formula; space group; method; remark; top zone-centre optical mode [cm⁻¹]; observed
rhombohedral CuScTe2; R3m; r2SCAN+rVV10; without LO-TO splitting; 264; -
monoclinic SiP (silicon monophosphide); C2/m; r2SCAN+rVV10; without LO-TO splitting; 553; SiP (Cmc21): highest zone-centre phonon 554 cm⁻¹ (polarised Raman)
hexagonal EuCoOS; P63mc; r2SCAN; without LO-TO splitting; 525; -
tetragonal MnCrTiO6; P42nm; r2SCAN+U; "has imaginary modes; without LO-TO splitting"; 798; -
monoclinic Co2Ta2O7; C2/m; r2SCAN+U; "has imaginary modes; without LO-TO splitting"; 945; -
Cu2GaAlS4; I-4; r2SCAN; without LO-TO splitting; 437; -
tetragonal Ba4Sm2Cu2O9; P-4n2; r2SCAN; "has imaginary modes; without LO-TO splitting"; 599; -
CaPdF4; P21/c; r2SCAN; "has imaginary modes; without LO-TO splitting"; 418; -
monoclinic KGdP4O12; C2/c; r2SCAN; without LO-TO splitting; 1352; -
tetragonal LaAgSb2; P4/nmm; r2SCAN+rVV10; without LO-TO splitting; 156; highest zone-centre phonon 151 cm⁻¹ (single crystal, 295 K, Raman)
cubic Mg6GaO8; Fm-3m; r2SCAN; without LO-TO splitting; 571; -
orthorhombic Y2WO6 (yttrium oxytungstate); P212121; r2SCAN; without LO-TO splitting; 837; -
tetragonal Sr2CrF6; P42/mnm; r2SCAN+U; "has imaginary modes; without LO-TO splitting"; 444; -
monoclinic CaIn2F8; C2/m; r2SCAN; without LO-TO splitting; 568; -
C11b FeAl2; -; r2SCAN; without LO-TO splitting; 471; -
hexagonal BaGaAsO; P63mc; r2SCAN; without LO-TO splitting; 637; -
orthorhombic Zn2(TeO3)F2; Pnma; r2SCAN; without LO-TO splitting; 809; -
CePtBi; F-43m; r2SCAN+rVV10; without LO-TO splitting; 138; -
monoclinic Ba(O2)3; C2/c; PBEsol; "has imaginary modes; without LO-TO splitting"; 1365; -
orthorhombic Sr3SnS4; Pmmm; r2SCAN+rVV10; "has imaginary modes; without LO-TO splitting"; 252; -
orthorhombic RbLaSiS4; Pnma; r2SCAN+rVV10; "has imaginary modes; without LO-TO splitting"; 570; -
half-Heusler NbCoGe; -; r2SCAN; without LO-TO splitting; 280; -
tetragonal Rb3Mn2Br7; I4/mmm; r2SCAN+U+rVV10; without LO-TO splitting; 191; -
monoclinic C6H4Br2; P21/c; r2SCAN+rVV10; without LO-TO splitting; 3191; -
monoclinic CuAlO(AsO4); P21/c; r2SCAN; without LO-TO splitting; 972; -
hexagonal RbSnIO6; P6322; r2SCAN; without LO-TO splitting; 702; -
monoclinic Cu2HgSiSe3S; Cm; r2SCAN; without LO-TO splitting; 464; -
Ca4MnO5; I4/m; r2SCAN+U; without LO-TO splitting; 432; -
SrCa2CoF8; P2/m; r2SCAN+U; without LO-TO splitting; 414; -
BaSrMnSe3; Pnma; r2SCAN+rVV10; without LO-TO splitting; 250; -
monoclinic SrY2F8; C2/m; r2SCAN; "has imaginary modes; without LO-TO splitting"; 458; -
tetragonal Ba6Hf5S16; I4/mmm; r2SCAN+rVV10; without LO-TO splitting; 428; -